We ran DFT-r2SCAN on NiAs-type ScTe (P63/mmc, #194) (remark: doubtful) and found that its mean Fermi velocity ⟨v_F⟩ is 2.994 10⁵ m/s. When AgCs2Br (P4/mmm, #123) is calculated with evGW0@r2SCAN, the calculated smallest valence-to-conduction band gap at the same k-point is 3.103 eV. We ran r2SCAN+D3(BJ) on CdCsAs (C2/m, #12) and found that its enthalpy of formation is -0.45 eV atom⁻¹. When V4Cr (R-3m) is calculated with MACE-MPA-0 (machine-learned potential), the V/N is 12.9 Å3/atom. We ran r2SCAN+rVV10 on InAgCu (Cc, #9) and found that its V/N is 16.9 Å3/atom. We ran WC on Al2SrO4 (Pnma, #62) (pressurized to 2.5 GPa) and found that its calculated energy gap is 4.46 eV. Experiment gives Al2SrO4 (P21) at ambient pressure a band gap of 6.5 eV. When Cu2GeS2Se (Imm2, #44) is calculated with PET-MAD-S 1.6 (machine-learned potential), the enthalpy of formation is -0.40 eV atom⁻¹. When GaZn2Hf3 (P4/mmm, #123) is calculated with DFT-r2SCAN, the density ρ is 11.44 g cm⁻³, the mean nearest-neighbour (NN) spacing is 2.867 angstrom, the lattice constant a is 3.082 angstrom, the cell length c is 11.24 angstrom and the mean bond length between the Ga site and its 12 nearest neighbours is 2.957 angstrom. When Ga2Al2As3Bi (Cmm2) is calculated with DFT-r2SCAN, the calculated energy gap is 0.44 eV. We ran TASK on MgRuPdIn (F-43m) and found that its calculated energy gap is 0.00 eV. When Sr2ZrPbO6 (Pm) is calculated with DFT-PBEsol, the compression modulus is 66 GPa. When CdZn3Hg2S5Se (Cm) (+3.6% biaxial strain in the (001) plane) is calculated with DFT-HSE06, the V/N is 24.2 Å3/atom.